Within DFT-r2SCAN, Ba2IrInO6 in No. 12 is found to have a magnetic moment per atom of 0.20 Bohr magnetons per atom.
Within r2SCAN-L, W4GeC in No. 13 (remark: doubtful: it includes the strain energy of another functional's geometry) is found to have an E_form of 0.43 eV atom⁻¹.
Within HISS, urea (CH4N2O) is found to have a computed bandgap of 7.49 eV. Experiment gives it an optical gap of 6.18 eV (optical data).
Within rVV10, borazine (BNH2) (under 0.5 GPa pressure) is found to have a me* of 1.55 m_e.
TaZrCN in R-3m (on the lattice of TaNbCN) was studied in DFT-r2SCAN, where its computed bandgap equals 0.00 eV.
PdSi2 in No. 12 was studied in DFT-r2SCAN, where its mean atomic volume equals 15.6 Å3/atom.
hcp aluminum (under uniaxial strain of +1.6% in the [0001] direction, other dimensions fixed) was studied in HSE12s, where its computed bandgap equals 0.00 eV. In the lab, unstrained Al (Fm-3m) shows a band gap of 0 eV (a metal, no gap).
Sc4FeZnAlGa in No. 160 was studied in PET-OMat-S (machine-learned potential), where its mean atomic volume equals 18.2 Å3/atom.
Ti4TaCrB4 in No. 156 was studied in HISS, where its near-Fermi-level density of states (DOS, window half-width ≈ 0.2 eV) equals 0.277 states/eV per atom, its spin polarisation in the vicinity of the Fermi level equals -25.47 % and its maximum local spin moment equals 3.205 Bohr magnetons.
Within TPSS, BeO in P42/mnm is found to have a computed minimum direct band gap of 7.369 eV. In the lab, BeO (P63mc) shows a band gap of 10.4 eV.
Within OFR2, BaCaN4 in No. 5 (sheared by +4.5% between the [001] and [010] axes) is found to have a near-Fermi-level density of states (DOS, window half-width ≈ 0.2 eV) of 0.459 states/eV per atom.
Within r2SCAN+D3(BJ), Mg2SOCl2 in No. 5 is found to have an E_form of -1.78 eV atom⁻¹.
Within PET-OMat-S (machine-learned potential), PbMgSe2 in No. 8 is found to have a mean atomic volume of 25.4 Å3/atom.
V5B6 in No. 65 (+2.4% (001) biaxial strain) was studied in DFT-r2SCAN, where its mean atomic volume equals 9.0 Å3/atom.
Within DFT-r2SCAN, PdNi5Te6Se2 in No. 160 (under 1 GPa pressure) is found to have a near-Fermi-level density of states (DOS, window half-width ≈ 0.4 eV) of 0.578 states/eV per atom.
Within DFT-HSE06, AgPbOBr in No. 129 (under 4 GPa pressure) is found to have a computed minimum direct band gap of 1.557 eV.
V2MoO6 in No. 162 was studied in r2SCAN+SOC, where its magnetic moment per atom equals 0.44 Bohr magnetons per atom.
Nb2Co in No. 164 (-2% (0001) biaxial strain) was studied in DFT-PBEsol, where its computed bandgap equals 0.00 eV.
BaSr3Ti4O12 in No. 38 was studied in DFT-r2SCAN, where its mean atomic volume equals 12.2 Å3/atom.
PbCd3S4 in Pm was studied in PET-OMat-S+D3(BJ) (machine-learned potential), where its bulk modulus K equals 36 GPa.
Within DFT-PBEsol, Au2In2Sn in No. 164 (remark: doubtful: the k-mesh, or the interpolation on it, may be too coarse) is found to have a near-Fermi-level density of states (DOS, window half-width ≈ 0.2 eV) of 0.377 states/eV per atom.
NpOs2Si2 in No. 139 was studied in LDA (VWN), where its near-Fermi-level density of states (DOS, window half-width ≈ 0.2 eV) equals 2.300 states/eV per atom, its spin polarisation in the vicinity of the Fermi level equals 74.37 % and its maximum local spin moment equals 3.195 Bohr magnetons.
Within DFT (LDA), InGa2Se4 in No. 111 (+2.4% (100) biaxial strain) is found to have a mean atomic volume of 25.9 Å3/atom.
Within DFT (LDA), VSb3Te8 in No. 166 is found to have a near-Fermi-level density of states (DOS, window half-width ≈ 0.4 eV) of 0.670 states/eV per atom, a spin polarisation in the vicinity of the Fermi level of 10.53 % and a maximum local spin moment of 1.245 Bohr magnetons.